Calculated properties

Compound  Symmetry  System  Theory  Remark  Result  measured
CdY₂S₄  #227  external pressure of 1.5 GPa  HSE06@PBE  -  computed smallest direct gap 2.052 eV  -
GaP  #166  -  GW (G₀W₀@PBE)  -  computed band gap 1.28 eV  GaP (zincblende, F-43m): band gap 2.3 eV (300 K)
manganochromite (Cr₂MnO₄)  -  -  PBEsol  not the ground state  volume 10.6 Å³ per atom  volume 10.72 Å³/atom (diffraction)
L12 PtNi₃  #221  -  EAM (force field)  without LO-TO splitting  highest zone-center phonon 287 cm⁻¹  -
TiF₂Cl₂  #65  -  PBE0  -  computed band gap 3.31 eV  -
ordered In₀.₅Ga₀.₅Se₀.₅Te₀.₅  #187  +3.6% [112̄0] uniaxial strain  SevenNet-0+D3(BJ) (machine-learned potential)  -  energy relative to the unstrained cell 3.137 meV/atom; uniaxial stress, positive in tension 0.968 GPa  -
LiCaCu4  Cmmm  -  AM05  without LO-TO splitting  highest zone-center phonon 445 cm⁻¹  -
WTiS2Se2  P3m1  -  PBE+D3(BJ)  -  formation energy -0.93 eV per atom  -
cubic double perovskite OsCaBa₂O₆  -  (111) plane strained biaxially by -1%  WC  not the ground state  density of states within about 0.2 eV of the Fermi level 0.543 states/eV per atom; spin polarisation near the Fermi level 52.39 %; largest spin moment on one atom 0.857 μB  -
CuMgPCl  #25  -0.75% [100] uniaxial strain  PBEsol  -  density of states within about 0.2 eV of the Fermi level 0.251 states/eV per atom; mean Fermi velocity 4.790 10⁵ m/s  -
ordered Hf₀.₅Zr₀.₅O₂  #88  (001) plane strained biaxially by +1.5%  HSE06@PBE  -  computed smallest direct gap 6.083 eV  -
GaIn₂N₃  #156  -  MACE-MPA-0 (machine-learned potential)  -  bulk modulus 122 GPa  -
4H-SiC  -  external pressure of 10 GPa  HSE06  -  computed band gap 3.22 eV  SiC (4H, P63mc) at ambient pressure: band gap 3.26 eV (below 5 K)
AgCl  #186  -  GFN1-xTB (tight binding)  -  volume 27.7 Å³ per atom  AgCl (Fm-3m): volume 21.33 Å³/atom (diffraction)
fcc Ag  -  -  PBE  -  volume 17.8 Å³ per atom  volume 17.06 Å³/atom (diffraction)
SnPbF₄  #166  -  HSE06@PBE  -  computed band gap 4.44 eV  SnPbF4 (fluorite, Fm-3m): band gap 3.5 eV (quenched to room temperature)
β-Hf  -  -  LDA  -  volume 20.3 Å³ per atom  Hf (P63/mmc): volume 22.38 Å³/atom (diffraction)
PtPd  #164  -  PET-OMat-S (machine-learned potential)  -  volume 15.5 Å³ per atom  -
ordered Mg₀.₂Cd₀.₈Te  #44  -  MACE-MPA-0 (machine-learned potential)  -  volume 36.4 Å³ per atom  -
MoWTaP₃  #156  +1.5% [0001] uniaxial strain  LDA  -  volume 14.4 Å³ per atom  -
ordered In₀.₅Ga₁.₅NAs  #38  -  LDA  -  density 6.093 g/cm³; mean distance to the nearest neighbour 2.132 Å; lattice constant a 3.698 Å; lattice constant b 7.071 Å; lattice constant c 10.46 Å; mean distance from the N site to its 4 nearest neighbours 2.079 Å  -
ordered Sr₀.₅Ca₀.₅CuSb  #164  +1% [0001] uniaxial strain  PBE  -  energy relative to the unstrained cell 0.413 meV/atom; uniaxial stress, positive in tension 0.522 GPa  -
WMoSi4  C2/m  +2.25% biaxial strain in the (001) plane  PBEsol  -  computed band gap 0.00 eV  -
Ga5Al3Te8  P3m1  -  PET-MAD-S 1.6+D3(BJ) (machine-learned potential)  -  elastic constant C44 9.18 GPa  -